DFT results

MACE-MPA-0+D3(BJ) (machine-learned potential) predicts that C2H2N2O in #62 (at 4 GPa) (remark: doubtful: it relaxed to a cell whose proportions differ from the given one's by over 8%) has a volume of 9.5 Å³/atom. r2SCAN meta-GGA predicts that MnCrSi2 in #4 has a volume of 11.9 Å³/atom. r²SCAN+D3(BJ) gives NbPtS2Se2 in #6 (at 1 GPa) a volume of 20.0 Å³/atom. rev-vdW-DF2 gives HfSn3S6Se2 in #156 (-3% biaxial strain in the (10-10) plane) a volume of 22.6 Å³/atom. PET-OMat-S (machine-learned potential) predicts that AgAuCdSiSe4 in #82 has a volume of 26.3 Å³/atom. r2SCAN meta-GGA gives Hf3Nb4N7 in C2/m a volume of 11.2 Å³/atom. DFT (PBEsol) gives PtZn8 in #139 (+1% biaxial strain in the (001) plane) a volume of 13.9 Å³/atom. r²SCAN+D3(BJ) gives C14H10P4 in P-1 a volume of 11.8 Å³/atom. HSE06+D3(BJ) gives 2H-VTe2 in P63/mmc a volume of 23.5 Å³/atom. Experiment gives VTe2 (C2/m) a volume of 24.47 Å³/atom (diffraction). Stillinger-Weber (force field) gives ordered Cd0.6Hg0.4S0.8Se0.2 in #119 a volume of 25.5 Å³/atom. EAM (force field) predicts that MgTi3Cu4 in R-3m has a volume of 15.5 Å³/atom. r2SCAN meta-GGA predicts that CoCu4In7 in Cmm2 has a volume of 19.0 Å³/atom. rVV10 predicts that C6Cl4S4 in #14 has a volume of 19.5 Å³/atom. DFT (PBEsol) gives Zr2MnIr2CuAl2 in #42 (+1.5% biaxial strain in the (100) plane) a volume of 15.2 Å³/atom. r2SCAN meta-GGA gives K4HF3 in Pm-3m a volume of 19.4 Å³/atom. DFT (PBEsol) gives ordered Hg0.5Zn0.5Se in #8 (-0.75% uniaxial strain along [11-20]) (remark: doubtful: it relaxed to a cell whose proportions differ from the given one's by over 8%) a volume of 25.5 Å³/atom.